Simulation summary

## Mn-Fe-Co compound MnFe3Co3 (Fmm2, orthorhombic), [010] axis strained uniaxially by +1.2%
PBEsol+DMFT results
calculated band gap E_g: 0.00 eV

## ScBiS3 (R3c)
HSE06 results
cell length a: 6.827 Å
c lattice constant: 17.82 Å
calculated density: 4.851 g/cm^3
average nearest-neighbor distance: 2.593 Å
minimum distance from Bi to its nearest neighbors: 2.739 Å
longest Bi–neighbour distance in the first coordination sphere: 2.880 Å

## lithium mercury aluminum selenide LiHg2AlSe4 (I-4, tetragonal)
GGA-PBEsol results
average volume per atom: 25.7 Å³ per atom

## barium cadmium phosphide BaCd2P2 (P-3m1, trigonal), ε_biax = +3% in the (11-20) plane, all other strains zero
r²SCAN results
remark: without LO-TO splitting
highest optical phonon frequency at Γ: 240 cm-1
observed: unstrained BaCd2P2 (P-3m1): highest zone-centre phonon 262 cm⁻¹ (powder, Raman)

## K2In (P6/mmm)
AM05 results
average volume per atom: 39.9 Å³ per atom

## Ti-Nb-Ru-Co compound TiNbRu2Co2 (Imm2, orthorhombic), +1.5% equibiaxial strain in (010)
GGA-PBEsol results
density of electronic states g(E) within roughly 0.2 eV on either side of the Fermi level: 1.239 states/eV per atom
energy difference ΔE with respect to the unstrained lattice: 7.382 meV atom⁻¹
average of the two in-plane principal stresses (tension taken as positive): 5.748 GPa

## GeNS3 (R-3), on the lattice of SnNS3
rev-vdW-DF2 results
remark: doubtful
density of electronic states g(E) within roughly 0.2 eV on either side of the Fermi level: 0.269 states/eV per atom

## Fe-Co-Ga compound FeCo2Ga3 (P4/mmm, tetragonal)
GGA-PBEsol results
calculated density: 9.220 g/cm^3
average nearest-neighbor distance: 2.455 Å
cell length a: 2.845 Å
c lattice constant: 8.523 Å
mean Fe-site bond distance (CN = 12): 2.585 Å

## zirconium tin telluride ZrSnTe10 (Amm2, orthorhombic), under an applied pressure of 2 GPa
rev-vdW-DF2 results
average volume per atom: 31.6 Å³ per atom

## yttrium lutetium silicide YLuSi2 (Amm2, orthorhombic)
HSE06 results
average volume per atom: 20.8 Å³ per atom

## Tl3PoF (Pm-3m, cubic)
GGA-PBEsol results
ΔE_f: -0.74 eV per atom

## MoWCu2Rh2 (Imm2)
TM results
density of electronic states g(E) within roughly 0.2 eV on either side of the Fermi level: 1.030 states/eV per atom